First-principles data

crystal & space group & case & theory & remark & result & experiment \\
\hline
stannite Cu2CdSnS4 & I-42m & V substituting for Sn, 1 in 4 & r2SCAN & - & total magnetic moment per cell 1.002 Bohr magnetons; largest atomic spin magnetic moment 1.318 Bohr magnetons & - \\
HfPdSi & P2$_1$/m & (010) surface, 7.8 Å thick film & r2SCAN+D3(BJ) & - & density of states within about 0.2 eV of the Fermi energy 0.489 states/eV per atom & - \\
Au$_5$Ag$_2$In$_3$ & C2/c & - & PBEsol & - & volume 18.9 A^3/atom & - \\
MoRu2Co & Pmm2 & - & r2SCAN & - & density of states within about 0.4 eV of the Fermi energy 0.844 states/eV per atom & - \\
Fe2Pt2PdNi & Cm & - & EAM (force field) & without LO-TO splitting & maximum zone-center phonon frequency (no LO-TO splitting) 251 cm⁻¹ & - \\
NiAgIn2 & Imm2 & (010) surface, 10.8 Å film & LDA & doubtful: it includes the strain energy of another functional's geometry & surface formation energy 1.14 J/m² & - \\
ordered Mg$_{0.5}$Zn$_{0.5}$TlF$_3$ & P4/mmm & - & r2SCAN & - & theoretical largest energy gap near the Fermi level 4.247 eV; theoretical energy separation between the highest filled and lowest empty states 4.247 eV & - \\
Na$_2$HSI & P2$_1$/m & neutral vacancy on the Na sublattice (7-fold site), pure-element reservoirs, 40-atom supercell & PET-OMat-S+D3(BJ) (machine-learned potential) & - & E$_{form}$ 2.59 eV & - \\
IrAl$_5$ & I4/mcm & neutral Al self-interstitial, Ir-rich case, periodic cell with 24 atoms & r2SCAN-L & doubtful: it includes the strain energy of another functional's geometry & E$_{form}$ 1.83 eV & - \\
ordered Ga$_{0.25}$Al$_{0.75}$P$_{0.5}$As$_{0.5}$ & P$\bar{4}$m2 & - & DD-RSH-CAM & - & theoretical largest energy gap near the Fermi level 2.203 eV; theoretical energy separation between the highest filled and lowest empty states 2.203 eV & - \\
LiAgC$_2$ & P$\bar{6}$m2 & (11$\bar{2}$0) surface, 7.5 Å thick film & HSE06 & - & theoretical bandgap energy 2.17 eV & - \\
BaClBr & Pnma & neutral Cl-on-Br antisite defect, pure-element reservoirs, 24-atom supercell & r2SCAN+D4 & - & E$_{form}$ -0.44 eV & - \\
CdBiSb & P1 & neutral vacancy on the Cd sublattice (site 2 of 2), 36 atoms per supercell & LDA & - & density of states within about 0.4 eV of the Fermi energy 0.384 states/eV per atom & - \\
Y$_2$Sb & Pnma & (110) surface, 7.6 Å thick film & AM05 & - & density of states within about 0.2 eV of the Fermi energy 1.379 states/eV per atom & - \\
cubic BaSnO$_3$ & - & - & r2SCAN & - & volume 14.1 A^3/atom & volume = 13.87 Å³/atom (diffraction) \\
FrPbCO3F & P-6m2 & (11-20) surface, 13.5 Å film & N12-SX & - & E$_{vac}$ − E$_{VBM}$ 6.28 eV & - \\